{"formula": "Mn4Zr2Si5", "sg": "Ibam", "xc": "DFT-PBE", "a-axis lattice constant [Å]": 7.558, "lattice constant b [Å]": 15.84, "unit-cell parameter c [Å]": 5.058}
{"formula": "ZrN", "sg": "P63/mmc", "case": "started as P-3m1", "xc": "optB86b-vdW", "cell volume per atom [Å³/atom]": 12.0, "expt.": "ZrN (Fm-3m): volume 11.99 Å³/atom (diffraction)"}
{"formula": "KScZr2O6", "sg": "Amm2", "xc": "SevenNet-l3i5+D3(BJ) (machine-learned potential)", "cell volume per atom [Å³/atom]": 14.3}
{"formula": "Cu2GaInSe4", "sg": "No. 82", "xc": "DFT-PBEsol", "cell volume per atom [Å³/atom]": 22.8}
{"formula": "Zr3Cr2Ga6", "sg": "No. 59", "xc": "DFT-PBE", "ΔEf [eV per atom]": -0.41}
{"formula": "GePbCSn", "sg": "No. 156", "xc": "DFT-PBEsol", "cell volume per atom [Å³/atom]": 22.1}
{"formula": "Mo", "sg": "Im-3m", "xc": "DFT-PBE", "crystal density [g/cc]": 10.05, "average nearest-neighbor distance [Å]": 2.741, "a-axis lattice constant [Å]": 3.165, "average Mo-site bond length (8 nearest neighbors) [Å]": 2.741, "expt.": "density 10.22 g/cm³ (at STP), a = 3.15 Å (bcc, 298 K)"}
{"formula": "HfTiN", "sg": "No. 31", "xc": "RPBE", "density of states N(E) averaged over approximately EF ± 0.2 eV [states/eV per atom]": 0.464}
{"formula": "Pd5Al3", "sg": "No. 55", "case": "ε_biax = +3% in the (010) plane", "xc": "DFT (r2SCAN)", "theoretical band-gap energy [eV]": 0.00}
{"formula": "Pb3Hg3Zn2Se8", "sg": "No. 35", "xc": "DFT-PBE", "ΔEf [eV per atom]": -0.36}
{"formula": "GeSiO4", "sg": "No. 65", "case": "ε_biax = +0.8% in the (001) plane", "xc": "SevenNet-l3i5 (machine-learned potential)", "cell volume per atom [Å³/atom]": 8.9}
{"formula": "InGa3S4", "sg": "No. 156", "case": "-1.5% uniaxial strain parallel to [1-100]", "xc": "HSE06@PBE", "theoretical minimum direct energy gap [eV]": 2.145}